First-principles data

With a learned potential, which relaxed it where DFT didn't, we obtain for CrMnO₅ (C2/c, monoclinic) a volume after relaxation with a machine-learning potential only of 11.87 Å^3/atom, a formation energy after relaxation with a machine-learned potential only of -1.524 eV atom⁻¹ and an energy above hull after MLIP-only relaxation of 125 meV per atom.
Calculations on CoCeSi (Pnma, orthorhombic) with DFT (r2SCAN) yield a maximum local moment m_max of 1.16 μ_B, a magnetization of 0.19 T, an absolute DOS spin polarization at E_F of 15 % and a FM stabilisation energy against the most favourable competing order of 8 meV per magnetic atom.
With DFT (r2SCAN), we obtain for TaPbSrTlO₆ (P2₁, monoclinic) a high-frequency dielectric constant ε_∞ (r2SCAN) of 5.37.
Calculations on ThGdC₂Br (Cm, monoclinic) with r2SCAN+rVV10 (remark: the magnetic order is undecided) yield a net magnetization of 0.00 μ_B/atom.
With DFT (r2SCAN), we obtain for Mo₃Se₂I₂ (P1, triclinic) (non-spin-polarized) a volumetric mass density of 6.62 g/cc and a cohesive energy of 4.00 eV atom⁻¹.
Calculations on YbZnIn (P63/mmc) with DFT (r2SCAN) yield a net magnetization of 0.00 μ_B/atom.
With r2SCAN+U, we obtain for Mn₄Ca₅O₁₀ (C2, monoclinic) a volumetric mass density of 3.93 g/cc.
Calculations on defect chalcopyrite cadmium selenogallate (I4̄, tetragonal) with r2SCANh yield a calculated band gap of 2.52 eV. Measurements on it find a band gap of 2.47 eV (powder, 295 K, diffuse reflectance).
Calculations on Ca(SeH)Br (P63mc) with r2SCAN+rVV10 yield an E_f of -1.39 eV atom⁻¹.
With hybrid DFT (HSE06), we obtain for Bi₄La₂Te₇F₄ (R3̄m, rhombohedral) a calculated E_g^dir of 1.25 eV.
Calculations on ordered Hf₁.₅Ti₀.₅Te (C2/m, monoclinic) with DFT-PBEsol yield a net magnetization of 0.00 μ_B/atom.
Calculations on CuMn₂Nd₂Ge₄ (C222, orthorhombic) with DFT (r2SCAN) yield a V/N of 20.2 Å^3/atom.